| Formula | Space group | Method | Calculated band gap [eV] | lab value |
|---|---|---|---|---|
| LiInSn2Se6 (lithium indium tin selenide) | Cc | HSEsol | 2.25 | - |
| GaAlO3 (gallium aluminum oxide) | Pna21 | G0W0 with spin-orbit coupling | 6.47 | GaAlO3 (alloy, R-3c): band gap 6.45 eV (film, XPS energy-loss onset) |